{"formula": "HfPdSi", "sg": "Pnma", "xc": "DFT (PBE)", "a-axis lattice constant [Å]": 6.604, "lattice parameter b [Å]": 3.881, "unit cell dimension c [Å]": 7.610, "experimental value": "a = 6.57, b = 3.874, c = 7.565 Å (diffraction, on the paper's own axes)"}
{"formula": "PdPtTe4O10", "sg": "P-1", "case": "sheet, 2 layers", "xc": "rVV10", "EA [eV]": 4.08}
{"formula": "indium monotelluride", "case": "two-dimensional (2D) nanosheet", "xc": "r2SCAN meta-GGA", "ionization potential (IP) [eV]": 5.28}
{"formula": "Sc4InGa", "sg": "P-6m2", "xc": "DFT (PBE)", "a-axis lattice constant [Å]": 4.945, "unit cell dimension c [Å]": 6.203, "crystallographic density Dx [g/cm³]": 4.606, "mean nearest-neighbour distance [Å]": 2.920, "mean nearest-neighbour (NN) distance of scandium for a coordination number of 11 [Å]": 3.167}